Simulation summary

| Formula | Symmetry | Functional | Result | measured |
|---|---|---|---|---|
| rock-salt lead selenide | Fm-3m, #225 | r2SCAN+rVV10 | density-of-states mass of the electrons 0.40 mₑ; electron mass in the lightest direction 0.17 mₑ; electron mass in the heaviest direction 0.17 mₑ; electrons' distance to the next band at their edge 1.36 eV; density-of-states mass of the holes 0.36 mₑ; hole mass in the lightest direction 0.15 mₑ | electron mass = 0.07 m_e (300 K), hole mass = 0.34 m_e (300 K) |
| InSnTe | P3m1 | PBEsol | formation energy -0.10 eV per atom | - |
| rhombohedral LaRbO2 | R-3m, #166 | HSE06 | theoretical least direct gap 4.86 eV | - |
| hexagonal Mo3TlTe3 | P6_3/m, #176 | r2SCAN+rVV10 | formation energy -0.34 eV per atom | - |
| trigonal ZrCuTe2 | P3m1, #156 | r2SCAN | volume 25.7 Å³ per atom | - |
| orthorhombic NbTaSe2Cl2 | Pmn2_1, #31 | r2SCAN | hole mass in the heaviest direction 2.07 mₑ; density-of-states mass of the holes 1.30 mₑ; holes' distance to the next band at their edge 0.70 eV; holes' least distance to the next band, among the states near their edge 0.23 eV | - |
| Tl2Te3 | Pbam | r2SCAN | formation energy -0.20 eV per atom | Tl2Te3 (C2/c): formation enthalpy = -90.2 kJ/mol (at 298 K, by electromotive force measurements) |
| tetragonal SnZn2SiSb4 | I-4, #82 | r2SCAN | theoretical Kane energy of the transition across the least direct gap 15.53 eV; theoretical height of the onset of absorption above the band gap 0.21 eV | - |